Computed values

[PBE] Ni₂AlFe (P4/mmm), +1.5% [001] uniaxial strain: volume = 11.8 Å³ per atom
[PBEsol] LaRu3As2 (P6/mmm), +0.8% biaxial strain in the (0001) plane: density of states within about 0.2 eV of the Fermi level = 0.661 states/eV per atom, mean in-plane stress, positive in tension = 1.950 GPa
[PET-MAD-S 1.6 (machine-learned potential)] Cd4SnSiO8 (I-4): volume = 14.7 Å³ per atom
[HSE06] GaAlPSb (R3m), +3% equibiaxial strain in (101̄0), other strain components zero: calculated band gap = 0.74 eV
[SevenNet-l3i5 (machine-learned potential)] RuCuAl₄ (I422): lowest optical phonon at the zone centre (negative if imaginary) = 108.8 cm⁻¹
[PBE] hcp aluminum, (0001) plane strained biaxially by -0.8%: strain normal to the (0001) plane = 0.160 %
[PBEsol] Fe2PtPdNi4 (Pmmm): magnetic moment = 1.17 μB per atom
[PBEsol] InGaAlP₃ (P3m1), (0001) plane strained biaxially by -1%: strain normal to the (0001) plane = 0.547 %
[RPBE] B3 aluminum antimonide: shear modulus (Hill average) = 30.57 GPa, Young's modulus (Hill average) = 75.61 GPa, energy relative to the wurtzite structure = -7.97 meV/atom; vs experimental value: shear modulus = 33 GPa (polycrystal, 298 K), Young's modulus = 79.4 GPa (zincblende, isotropic polycrystal average)
[PBE+D3(BJ)] GaAl₂BN₄ (P6̄m2), at p = 1 GPa: lattice constant a = 3.044 Å, lattice constant c = 11.62 Å, density = 3.394 g/cm³, mean distance to the nearest neighbour = 1.757 Å, shortest distance from Al to its first shell of neighbours = 1.757 Å, longest distance from Al to its first shell of neighbours = 1.757 Å
[PBEsol] LuOs₃B₂ (P6/mmm), (101̄0) plane strained biaxially by +0.8%: density of states within about 0.2 eV of the Fermi level = 0.507 states/eV per atom, energy relative to the unstrained cell = 2.313 meV/atom, mean in-plane stress, positive in tension = 3.515 GPa
[PBEsol] rutile (titanium dioxide): volume = 10.4 Å³ per atom; vs experimental value: volume = 10.41 Å³/atom (diffraction)
[PBEsol] HgMg₂SeTe₂ (P3m1), (0001) plane strained biaxially by -1.2% (remark: without LO-TO splitting): highest zone-center phonon = 292 cm⁻¹
[TPSS] ZrTiSi₄ (C2/m), (010) plane strained biaxially by +1%: density of states within about 0.4 eV of the Fermi level = 0.308 states/eV per atom
[HSE06@PBE] Ba4InNbO8 (C2/m): calculated band gap = 4.30 eV
[PBEsol] YGaN₂ (I4₁/amd): density = 6.322 g/cm³, mean distance to the nearest neighbour = 2.042 Å, lattice constant a = 4.805 Å, lattice constant c = 8.494 Å, mean distance from the Ga site to its 2 nearest neighbours = 1.961 Å
[PBEsol] InAlS₃ (P6₃/mmc), -0.5% [112̄0] uniaxial strain: volume = 20.4 Å³ per atom
[LDA] Pd2AuHg (Fm-3m): formation energy = -0.19 eV per atom
[r²SCAN] Sn₂Ge₃Si₃ (Pm), (001) plane strained biaxially by +1.2%: lattice constant a = 7.200 Å, lattice constant b = 4.155 Å, lattice constant c = 7.112 Å, density = 4.472 g/cm³, mean distance to the nearest neighbour = 2.461 Å, shortest distance from Sn to its first shell of neighbours = 2.557 Å
[PBE] chromium oxybromide, 2D form, biaxially strained in plane by -1.5%: largest spin moment on one atom = 2.568 μB
[HSE03] Te3O4 (Pmmm), at 4 GPa: calculated smallest direct gap = 1.033 eV
[PBE] CaZn₂As₂ (P3̄m1): volume = 21.4 Å³ per atom; vs experimental value: volume = 21.03 Å³/atom (diffraction)
[SevenNet-l3i5 (machine-learned potential)] Ga₅AlN₆ (Cm), +2.4% equibiaxial strain in (010), other strain components zero: energy relative to the unstrained cell = 17.21 meV/atom, mean in-plane stress, positive in tension = 9.561 GPa
[HSE06@PBE] Al3NO3 (R-3m), -1% uniaxial strain along [0001]: calculated smallest direct gap = 5.798 eV
[PBE] ScInGa₂O₆ (R3), +1.5% equibiaxial strain in (0001), other strain components zero: electron effective mass = 0.28 electron masses
[HSE06@PBE] BiSbS₃, 2D form: electron affinity = 4.83 eV
[PBEsol] Hf₂TiSnO₈ (P2): volume = 11.6 Å³ per atom
[PBE] Nd₃Fe₄Ni₉B₂ (P6/mmm): lattice constant a = 5.093 Å, lattice constant c = 10.89 Å
[PBEsol] Ag3PS4 (Pmn21): density = 4.855 g/cm³, mean distance to the nearest neighbour = 2.221 Å, lattice constant a = 7.554 Å, lattice constant b = 6.763 Å, lattice constant c = 6.466 Å, mean distance from the Ag site to its 4 nearest neighbours = 2.508 Å; vs experimental value: a = 7.647, b = 6.858, c = 6.506 Å (diffraction, on the paper's own axes)
[SevenNet-0 (machine-learned potential)] CaCdF4 (R-3m): volume = 13.9 Å³ per atom
[LDA] MnZnSe₂ (C2/m), (001) plane strained biaxially by -1%: largest spin moment on one atom = 4.446 μB
[PET-OMat-S (machine-learned potential)] HfSiN₂ (P4/mmm): formation energy = -0.61 eV per atom